| formula | symmetry | case | theory | volume [A^3/atom] | expt. |
|---|---|---|---|---|---|
| Sc3MoN4 | C2/m, #12 | - | r2SCAN | 10.9 | - |
| Sm2Ir2Ga | Immm, #71 | - | r2SCAN | 20.9 | - |
| TlMo3Te3 | P63/m | - | PBEsol | 25.0 | volume = 25.20 Å³/atom (diffraction) |
| PbMg24Ni7O32 | Pm-3m, #221 | - | r2SCAN+U | 9.6 | - |
| half-Heusler YNiBi | - | - | r2SCAN+rVV10 | 22.1 | - |
| Ni3Si2 | Cmcm, #63 | - | PBEsol | 11.1 | - |
| LiGeON | Pca21, #29 | - | r2SCAN+rVV10 | 10.8 | - |
| CsBiS2 | R-3m | - | r2SCAN+rVV10 | 30.1 | - |
| Pt5Cu | Cmmm, #65 | - | r2SCAN | 14.7 | - |
| Cd16Be7SnO24 | Pm, #6 | - | r2SCANh | 12.5 | - |
| Ag8Al7CrO16 | P-3m1, #164 | - | r2SCANh | 11.1 | - |
| cubic Ag2O | Pn-3m, #224 | - | r2SCAN+rVV10 | 17.6 | volume = 17.50 Å³/atom (diffraction) |
| permingeatite (Cu3SbSe4) | - | - | r2SCAN+rVV10 | 22.3 | volume = 22.59 Å³/atom (diffraction) |
| Sr3In2P4 | Pnnm, #58 | - | r2SCAN+rVV10 | 26.6 | - |
| Fe2Pd | Fd-3m | - | r2SCAN | 13.1 | - |
| In15RhSe16S8 | P1, #1 | - | r2SCAN+rVV10 | 31.8 | - |
| BaCrN2 | Cmce, #64 | - | r2SCAN | 16.2 | - |
| Al2Si2O7 | C2/c, #15 | - | r2SCAN0 | 10.3 | - |
| Al3Ti9N6H | P-31m | no spin | r2SCAN | 11.3 | - |
| Bi3SbTe6 | R-3m, #166 | - | r2SCAN+D4 | 34.9 | - |
| cherepanovite (RhAs) | - | - | r2SCAN | 15.6 | volume = 15.09 Å³/atom (diffraction) |
| Y11Mg9Co4 | Cmmm, #65 | - | r2SCAN | 24.8 | - |
| CaSnSiO5 | C2/c, #15 | - | HSE06 | 12.3 | volume = 12.17 Å³/atom (diffraction) |
| Pt12Si5 | I4/m, #87 | - | r2SCAN | 14.8 | - |
| TaRh6In5 | Cmmm, #65 | - | r2SCAN | 16.4 | - |
| Be2GeSiN4 | Pc | - | HSE06 | 8.7 | - |
| cubic BAs | F-43m, #216 | NM calculation | HSEsol | 13.4 | BAs (F-43m): volume = 13.63 Å³/atom (diffraction) |
| sillenite Bi12GeO20 | - | - | HSE06 | 16.1 | volume = 15.82 Å³/atom (diffraction) |
| ZrMo2O8 | P-3m1, #164 | - | optB86b-vdW | 16.1 | ZrMo2O8 (C2/c): volume = 13.00 Å³/atom (diffraction) |
| O3-NaCrO2 | R-3m | - | r2SCAN+rVV10 | 10.0 | - |
| TlNiS | P21/c, #14 | - | r2SCAN | 21.5 | - |
| CaNi5Si3 | Pnma, #62 | - | PBEsol | 12.7 | - |